DFT results

| Compound | Symmetry | System | Method | Remark | Highest Γ-point phonon frequency [cm⁻¹] | experiment |
|---|---|---|---|---|---|---|
| O4Sn2Ti | No. 164 | - | HSE06 | without LO-TO splitting | 730 | - |
| Al2NP | Pmn21 | at 12 GPa | r2SCAN | without LO-TO splitting | 698 | - |
| Br6PdSr | No. 148 | - | r2SCAN | without LO-TO splitting | 241 | - |
| GaIr2Mn | No. 123 | - | PBEsol | without LO-TO splitting | 256 | - |
| ordered Sn0.625Si0.375 | No. 215 | - | PBEsol | without LO-TO splitting | 326 | - |
| ordered BiScS0.5Te2.5 | No. 160 | - | r2SCAN+rVV10 | without LO-TO splitting | 250 | - |
| C2In2TaTi3 | No. 156 | - | PET-MAD-S 1.6 (machine-learned potential) | without LO-TO splitting | 629 | - |
| ordered Cd0.5Hg0.5Te | No. 115 | at 8 GPa | PET-OMAD-S (machine-learned potential) | without LO-TO splitting | 196 | - |
| Se2Te | No. 5 | - | PET-OMat-S+D3(BJ) (machine-learned potential) | doubtful: it relaxed to a cell whose proportions differ from the given one's by over 8%; without LO-TO splitting | 183 | - |
| AgCs3MoO8W | No. 156 | - | r2SCAN | without LO-TO splitting | 936 | - |
| Cu4Mg3S5Se2 | No. 160 | - | r2SCAN | without LO-TO splitting | 376 | - |
| Al6As4InSb3 | No. 12 | at 8 GPa | MACE-MPA-0 (machine-learned potential) | without LO-TO splitting | 288 | - |
| delafossite CoO2Pd | - | +1.6% biaxial strain parallel to (10-10) | PBEsol | without LO-TO splitting | 651 | unstrained CoO2Pd (delafossite, R-3m): highest zone-centre phonon = 730 cm⁻¹ (single crystal) |
| 15R-carborundum | - | +1.6% biaxial strain parallel to (11-20) | r2SCAN | without LO-TO splitting | 910 | unstrained SiC (15R, R3m): highest zone-centre phonon = 965 cm⁻¹ (Raman) |
| Hg3Mg3Se5Te | No. 156 | - | PBEsol | without LO-TO splitting | 292 | - |
| niobium diarsenide | No. 12 | +3% biaxial strain parallel to (100), zero out-of-plane strain | N12 | without LO-TO splitting | 278 | unstrained NbAs2 (monoclinic, C2/m): highest zone-centre phonon = 300 cm⁻¹ (single crystal, 10 K, polarized Raman scattering) |